First-principles data

- KCl$_{2}$F (P4/mmm, No. 123): LAK theoretical energy band gap 2.81 eV
- NiGeSb (R-3m): DFT (LDA) atomic volume 18.5 A^3/atom
- Sc$_{3}$As$_{2}$S (Immm, No. 71), -3% equibiaxial strain in (100), other strain components zero: hybrid DFT (HSE06) theoretical energy band gap 0.00 eV
- Li2LaRhO4 (P2/m): DFT-PBEsol average distance from the La site to its 6 nearest neighbors 2.361 Å
- Zr3InC (Pm-3m): PET-MAD-S 1.6 (machine-learned potential) atomic volume 19.2 A^3/atom
- InGa$_{2}$PSb$_{2}$ (Cm, No. 8): DFT-PBEsol G$_{H}$ 30.60 GPa, Young's modulus (Voigt–Reuss–Hill average) 77.49 GPa, Poisson's ratio (Voigt–Reuss–Hill average) 0.266, empirically predicted hardness H$_{V}$ 4.621 GPa, polycrystalline P-wave velocity 4.227 km s⁻¹, v$_{t}$ (polycrystal) 2.386 km s⁻¹
- MgFeO$_{4}$ (Pnc2, No. 30), constrained to the MgRuO$_{4}$ lattice: PBEsol+DMFT largest screened d-shell local moment in the paramagnetic phase 2.061 μB, maximum instantaneous local moment of a d shell 2.603 μB
- HfRh$_{3}$B (Pm-3m, No. 221): AM05 atomic volume 13.5 A^3/atom
- Na$_{6}$In$_{2}$As$_{3}$P (Cm, No. 8): PET-OMat-S (machine-learned potential) (remark: without LO-TO splitting) highest optical phonon frequency at Γ 256 cm-1
- WRuAl (P3$_{1}$12, No. 151), constrained to the WCuAl lattice: DFT-PBEsol bulk resistivity at room temperature 109.3 micro-ohm cm
- BaCaIrAgN (Imma, No. 74), biaxially strained by -0.5% in the (001) plane: HISS+SOC theoretical energy band gap 0.00 eV
- Cs2NiO2 (I4/mmm): DFT (LDA) magnetization M 0.40 μB/atom
- Pb$_{3}$Ge$_{2}$S$_{3}$Se$_{2}$ (R3m, No. 160): hybrid DFT (HSE06) (remark: doubtful: the cells may differ in a second way, such as a distortion that only some of them made, so their differences needn't come from the stated change) theoretical energy band gap 0.87 eV
- Ca$_{4}$PoTe$_{3}$ (Pm-3m, No. 221): DFT-PBEsol average electron effective mass 0.33 m₀
- VCr2SiC4 (P3m1): DFT-PBEsol E$_{form}$ 0.22 eV per atom
- SrLa$_{2}$S$_{2}$F$_{4}$ (I4/mmm, No. 139), +1% equibiaxial strain in (001), other strain components zero: hybrid DFT (HSE06) theoretical energy band gap 2.77 eV
- FrCsAt2 (P4/mmm): HLE17 theoretical energy band gap 3.97 eV
- cadmium germanium phosphide (CdGeP$_{2}$) (P-4m2, No. 115): DFT (r2SCAN) atomic volume 22.5 A^3/atom [expt.: CdGeP2 (I-42d): volume = 22.15 Å³/atom (diffraction)]
- PbAlBHfSe$_{6}$ (R3, No. 146): MACE-MPA-0+D3(BJ) (machine-learned potential) Debye temperature Θ$_{D}$ from the average sound velocity 165.8 K
- FrK4Br5 (Immm), +2.4% uniaxial strain along [010]: HLE16 mean high-frequency relative permittivity 2.074, long-wavelength index of refraction (isotropic average) 1.440
- Zr$_{3}$MnO (Pm-3m, No. 221): PBEsol+U (remark: doubtful) polycrystalline P-wave velocity 5.503 km s⁻¹, v$_{t}$ (polycrystal) 2.717 km s⁻¹, Debye temperature Θ$_{D}$ from the average sound velocity 350.2 K
- fcc Ir (Fm-3m), -1.5% uniaxial strain along [111]: DFT (r2SCAN) product of resistivity and electron mean free path in the ab plane 3.679 10⁻¹⁶ Ω m², c-axis resistivity scaling figure of merit (ρ$_{0λ}$) 3.814 10⁻¹⁶ Ω m², strain energy per atom 6.518 meV per atom, σ (uniaxial, tension positive) -10.08 GPa
- Al$_{4}$PAs$_{3}$ (P-4m2, No. 115): MN15-L theoretical energy band gap 1.73 eV
- AcF2I (P-3m1), -1.6% uniaxial strain along [1-100]: r2SCAN+D3(BJ) (remark: without LO-TO splitting) highest optical phonon frequency at Γ 340 cm-1
- gurimite (barium orthovanadate), external pressure of 12 GPa: hybrid DFT (HSE06) theoretical direct gap E$_{g}$,dir 5.716 eV [expt.: Ba3V2O8 (rhombohedral, R-3m) at ambient pressure: optical gap = 4.0 eV (fundamental absorption boundary, optical absorption)]
- K$_{2}$TlAsF$_{6}$ (R3, No. 146): DFT (r2SCAN) lowest Γ-point phonon frequency excluding acoustic modes (imaginary reported as negative) 65.74 cm-1, mean high-frequency relative permittivity 2.513, long-wavelength index of refraction (isotropic average) 1.585, birefringence Δn (n$_{e}$ − n$_{o}$) -0.030
- Ca6SeS5 (C2/m): PET-OMAD-S (machine-learned potential) E$_{form}$ -2.19 eV per atom
- Zn5AgSi (P4/mmm): hybrid DFT (HSE06) atomic volume 16.2 A^3/atom
- YCu$_{3}$P (I4mm, No. 107): HSEsol+SOC atomic volume 15.0 A^3/atom
- TmBi$_{2}$O$_{4}$Br (P4/mmm, No. 123), biaxially strained by -0.75% in the (001) plane: PBEsol+U (remark: doubtful: the run may have ended in a false, metastable or unconverged electronic or spin state) N(E) within ~0.2 eV of E$_{F}$ 0.623 states/eV per atom, spin polarization around the Fermi energy -89.66 %, maximum spin magnetic moment on a single atom 1.820 μB
- Cs$_{2}$LiRhF$_{6}$ (P-3m1, No. 164): r2SCAN+D3(BJ) (remark: doubtful) average electron effective mass 7.25 m₀
- PdAuZn (Cm, No. 8): hybrid DFT (HSE06) lowest Γ-point phonon frequency excluding acoustic modes (imaginary reported as negative) 69.62 cm-1